Calculated properties

When B2 ScAg is calculated with r2SCAN0, the formation energy from the elements is -0.24 eV/atom. In experiments on ScAg (Pm-3m), the formation enthalpy is -52.5 kJ/mol, or -0.272 eV/atom. We ran r2SCANh on orthorhombic CsDyCdSe3 (space group Cmcm) and found that its formation energy from the elements is -1.65 eV/atom. We ran PBE+D3 on η-Ti4Ni2O and found that its formation energy from the elements is -1.10 eV/atom. We ran BLYP on PbB4O7 (space group Pmn21) and found that its formation energy from the elements is -2.28 eV/atom. When it is measured, the formation enthalpy is -2858 kJ/mol (298 K).